DFT results

formula  symmetry  experimental value  theory  remark  result
cubic perovskite Br$_3$CaCs  No. 221  -  r²SCAN+rVV10  -  calculated gap's slope with the logarithm of the volume -3.08 eV; gap's slope with pressure 126.3 meV per GPa; calculated least direct gap's slope with the logarithm of the volume -2.93 eV
BaCdLi$_4$Te$_4$  No. 119  -  PBEsol  -  net moment 0.0 μB per atom
CTa  No. 194  CTa (Fm-3m): formation enthalpy -35 kcal/mol (298 K)  r²SCAN  -  energy of formation -0.7 eV per atom
F$_6$Na$_2$Nb  No. 136  volume 14.51 Å³/atom (diffraction)  PBE  -  volume 15 Å³ per atom
Ca2Mn2NiSb4  P4mm  -  PBE  -  volume 23 Å³ per atom
BaLi$_4$MgTe$_4$  No. 119  -  r²SCAN  -  net moment 0.0 μB per atom
IOSc  No. 12  -  r²SCAN+rVV10  -  density 4.67 g/cm³; energy above competing phases -25 meV/atom; cohesive energy 5.68 eV/atom
CaEu$_4$N$_3$  No. 160  -  r²SCAN  -  volume 22 Å³ per atom
Al$_3$Lu$_2$Ti  No. 166  -  r²SCAN  -  energy of formation -0.5 eV per atom
CdFeO$_3$  No. 62  -  r²SCAN  the magnetic order is undecided  largest atomic moment 3.19 μB; magnetisation 0.00 T; size of the spin polarisation at Fermi level 0.0 %; lead of parallel spins over the best other order -2.1 meV per magnetic atom
BaMn$_2$PSi  No. 107  -  r²SCAN  -  density 4.78 g/cm³; energy above competing phases 82 meV/atom; cohesive energy 3.99 eV/atom; states at Fermi level 0.18 per eV per atom
GdHg2  P6/mmm  -  r²SCAN+rVV10  the magnetic order is undecided  net moment 2.5 μB per atom